DFT results

compound; space group; system; functional; remark; result; experiment
monoclinic Na6CdSn2; #12; -3% biaxial strain in the (100) plane; AM05; -; atomic volume 27.8 Å3/atom; -
tetragonal Ag2CuNTe4; #82; -; optB86b-vdW; -; DOS near EF (about ±0.2 eV) 0.391 states/eV per atom; -
tetragonal Ni2AuZn; #123; -; HISS; doubtful: the cell isn't fully relaxed; calculated bandgap 0.00 eV; -
monoclinic Nb2Co7; #12; at 15 GPa; PBEsol; -; volumetric change -5.529 %; -
zircon-type lutetium orthophosphate; -; -; N12; -; calculated bandgap 6.53 eV; band gap = 8.27 eV (approximate value)
rhombohedral antimony sulfide (Sb2S3); #167; at 1.5 GPa; PBEsol; doubtful: it relaxed to a cell whose proportions differ from the given one's by over 8%; "orientationally averaged effective hole mass (harmonic average) 0.230 mₑ; median optical transition energy 2.629 eV"; -
trigonal tungsten semicarbide (W2C); #162; +1.6% uniaxial strain along [0001], other dimensions held; HSE12s; -; DOS near EF (about ±0.2 eV) 0.493 states/eV per atom; -
rhombohedral BaMgAgGa; #160; +3.6% uniaxial strain along [0001]; PET-OMAD-S (machine-learned potential); -; atomic volume 28.3 Å3/atom; -
tetragonal Ba2AgIn7; #115; -; PBEsol; -; DOS near EF (about ±0.2 eV) 0.378 states/eV per atom; -
cubic Cu7Cd; #225; -; SevenNet-0 (machine-learned potential); -; softest optical mode frequency at q = 0 (negative if unstable) 65.87 cm⁻¹; -
orthorhombic W2MoGe6; #21; -; PBEsol; -; atomic volume 14.9 Å3/atom; -
monoclinic Ge3Si3C2; #6; +1% biaxial strain in the (001) plane; PET-MAD-S 1.6 (machine-learned potential); -; atomic volume 16.4 Å3/atom; -
rhombohedral Hf2VS6; #148; at 2 GPa; rev-vdW-DF2; -; "reflectivity at 589 nm 37.52 %; RI at 589 nm 2.926; RI at 193 nm 2.244; extinction coefficient κ (λ = 193 nm) 1.604"; -
hexagonal Ba5Ga6; #187; -; LDA+SOC; -; DOS near EF (about ±0.4 eV) 0.627 states/eV per atom; -
V4Se7S; P3m1; spins ferromagnetic; r²SCAN+D3(BJ); -; atomic volume 19.9 Å3/atom; -
orthorhombic MgSbF5; #71; -; r2SCAN; -; softest optical mode frequency at q = 0 (negative if unstable) -221.0 cm⁻¹; -
orthorhombic CoCu; #51; at 20 GPa; PBEsol; -; magnetic moment 0.79 Bohr magnetons per atom; -
orthorhombic NbPt6Zn; #65; -; PBEsol; -; ΔEf -0.55 eV per atom; -
Mn2CoInN; P4/mmm; +2% biaxial strain in the (001) plane, other dimensions held; PBEsol; doubtful; energy difference ΔE with respect to the unstrained lattice 14.18 meV per atom; -
monoclinic Fe3Au8; #12; -; r2SCAN; -; atomic volume 16.3 Å3/atom; -
Cu4Hf2Se5S; Pm; -; TASK; doubtful; electron effective mass m* 0.87 mₑ; -
monoclinic sodium sulphite (Na2SO3); #14; -; SevenNet-0 (machine-learned potential); -; atomic volume 13.6 Å3/atom; Na2SO3 (P-3): volume = 13.10 Å³/atom (diffraction)
tetragonal Ca5Au4Ga; #123; -; r2SCAN; -; atomic volume 23.7 Å3/atom; -
NbNi2; Immm; -; r²SCAN+rVV10; -; "DOS near EF (about ±0.2 eV) 0.697 states/eV per atom; Fermi velocity averaged over the Fermi surface 4.023 10⁵ m/s"; -
orthorhombic Ti5Co; #65; -; r2SCAN; -; calculated bandgap 0.00 eV; -
monoclinic Ag6AlGa3; #8; -; PBEsol; -; "lattice parameter along the a axis 14.71 Å; cell length b 2.859 Å; c-axis lattice parameter 8.029 Å; mass per unit volume 8.919 g/cm³; avg. NN distance rNN 2.761 Å; ∠(a, c) of the conventional cell 103.0 deg"; -
orthorhombic C4H6O2; #43; at 4 GPa; rVV10; -; atomic volume 7.7 Å3/atom; -
monoclinic CrV3P4; #6; -1% biaxial strain in the (001) plane; r2SCAN; -; "energy difference ΔE with respect to the unstrained lattice 2.322 meV per atom; ⟨σ∥⟩ (tension positive) -2.897 GPa"; -
RuBi4Cl2; I4/m; -; HSE06+D3; -; atomic volume 30.5 Å3/atom; -
CdIn2SiO6; R3; -; r2SCAN; -; calculated bandgap 1.92 eV; -
CaIrO3; P6322; -; HSE06; -; calculated bandgap 0.00 eV; CaIrO3 (post-perovskite, Cmcm): band gap = 0.34 eV (resistivity)
triclinic C51H33Cl3O4S4; #1; -; DD-RSH-CAM; -; calculated minimum direct band gap 4.978 eV; -